Cu3NaTe2 (R-3m) | r2SCAN (remark: without LO-TO splitting) | highest phonon wavenumber at q = 0 (without LO–TO splitting) 176 cm⁻¹
HgO3V (P21/c) | r²SCAN+rVV10 (remark: without LO-TO splitting) | highest phonon wavenumber at q = 0 (without LO–TO splitting) 995 cm⁻¹
O6ScY3 (Ia-3) | r2SCAN (remark: without LO-TO splitting) | highest phonon wavenumber at q = 0 (without LO–TO splitting) 605 cm⁻¹
NaCdF3 (Cmcm) | r2SCAN (remark: without LO-TO splitting) | highest phonon wavenumber at q = 0 (without LO–TO splitting) 426 cm⁻¹
Li6NaO6Ta (R-3m) | r2SCAN (remark: without LO-TO splitting) | highest phonon wavenumber at q = 0 (without LO–TO splitting) 745 cm⁻¹
O2Zn (Pa-3) | r2SCAN (remark: without LO-TO splitting) | highest phonon wavenumber at q = 0 (without LO–TO splitting) 882 cm⁻¹
AgLuTe2 (R-3m) | r²SCAN+rVV10 (remark: without LO-TO splitting) | highest phonon wavenumber at q = 0 (without LO–TO splitting) 137 cm⁻¹
NaZn4P3 (P4/mmm) | r²SCAN+rVV10 (remark: without LO-TO splitting) | highest phonon wavenumber at q = 0 (without LO–TO splitting) 323 cm⁻¹
Al2P4SiZn (P-42m) | r²SCAN+rVV10 (remark: without LO-TO splitting) | highest phonon wavenumber at q = 0 (without LO–TO splitting) 472 cm⁻¹
SrZrN2 (R-3m) | r²SCAN+rVV10 (remark: without LO-TO splitting) | highest phonon wavenumber at q = 0 (without LO–TO splitting) 603 cm⁻¹
Ba2NaTe4Tl (I-42m) | r²SCAN+rVV10 (remark: without LO-TO splitting) | highest phonon wavenumber at q = 0 (without LO–TO splitting) 150 cm⁻¹
LiZnSb (F-43m) | HSE06 (remark: without LO-TO splitting) | highest phonon wavenumber at q = 0 (without LO–TO splitting) 235 cm⁻¹
BFO3Pb2 (Cm) | HSE06 (remark: without LO-TO splitting) | highest phonon wavenumber at q = 0 (without LO–TO splitting) 1286 cm⁻¹
KNaSe (Pnma) | r²SCAN+rVV10 (remark: without LO-TO splitting) | highest phonon wavenumber at q = 0 (without LO–TO splitting) 197 cm⁻¹
F4MgNa2 (Cmmm) | r2SCAN (remark: without LO-TO splitting) | highest phonon wavenumber at q = 0 (without LO–TO splitting) 486 cm⁻¹
delafossite CuGaO2 | r2SCAN (remark: without LO-TO splitting) | highest phonon wavenumber at q = 0 (without LO–TO splitting) 726 cm⁻¹ [lab value: highest zone-centre phonon 729 cm⁻¹ (rhombohedral delafossite, Raman spectroscopy)]
BeLi2Se2 (P-4m2) | r²SCAN+rVV10 (remark: without LO-TO splitting) | highest phonon wavenumber at q = 0 (without LO–TO splitting) 565 cm⁻¹
double perovskite Cs2AgInBr6 (Fm-3m) | r²SCAN+rVV10 (remark: without LO-TO splitting) | highest phonon wavenumber at q = 0 (without LO–TO splitting) 183 cm⁻¹
As2F18Na3Sb (R-3) | r2SCAN (remark: without LO-TO splitting) | highest phonon wavenumber at q = 0 (without LO–TO splitting) 742 cm⁻¹
Al3ClLi4O12Si3 (P-43n) | r2SCAN (remark: without LO-TO splitting) | highest phonon wavenumber at q = 0 (without LO–TO splitting) 1041 cm⁻¹
Cl3Sc2 (C2/m) | r²SCAN+rVV10 (remark: without LO-TO splitting) | highest phonon wavenumber at q = 0 (without LO–TO splitting) 332 cm⁻¹
BiErO3 (R3c) | r2SCAN (remark: without LO-TO splitting) | highest phonon wavenumber at q = 0 (without LO–TO splitting) 631 cm⁻¹
AlO4P (I-43d) | r²SCAN+rVV10 (remark: without LO-TO splitting) | highest phonon wavenumber at q = 0 (without LO–TO splitting) 1250 cm⁻¹
Rb2HgTe2 (Ibam) | r2SCAN (remark: without LO-TO splitting) | highest phonon wavenumber at q = 0 (without LO–TO splitting) 130 cm⁻¹
Pd2S3Tl (P-3m1) | r2SCAN (remark: without LO-TO splitting) | highest phonon wavenumber at q = 0 (without LO–TO splitting) 323 cm⁻¹
NaCN2H (Pbcm) | r2SCAN (remark: without LO-TO splitting) | highest phonon wavenumber at q = 0 (without LO–TO splitting) 3458 cm⁻¹
LiSbTe2 (R-3m) | r²SCAN+rVV10 (remark: without LO-TO splitting) | highest phonon wavenumber at q = 0 (without LO–TO splitting) 215 cm⁻¹
BeBrN3 (P2/c) | r²SCAN+rVV10 (remark: without LO-TO splitting) | highest phonon wavenumber at q = 0 (without LO–TO splitting) 2419 cm⁻¹
I4NbOTl (C2) | r²SCAN+rVV10 (remark: without LO-TO splitting) | highest phonon wavenumber at q = 0 (without LO–TO splitting) 673 cm⁻¹
CO3Sr (Ama2) | r2SCAN (remark: without LO-TO splitting) | highest phonon wavenumber at q = 0 (without LO–TO splitting) 1547 cm⁻¹ [lab value: CO3Sr (Pnma): highest zone-centre phonon 1546 cm⁻¹ (298 K, Raman spectroscopy)]
MgNaSb (P4/nmm) | r2SCAN (remark: without LO-TO splitting) | highest phonon wavenumber at q = 0 (without LO–TO splitting) 282 cm⁻¹
Ca5In2Sb6 (Pbam) | r2SCAN (remark: without LO-TO splitting) | highest phonon wavenumber at q = 0 (without LO–TO splitting) 215 cm⁻¹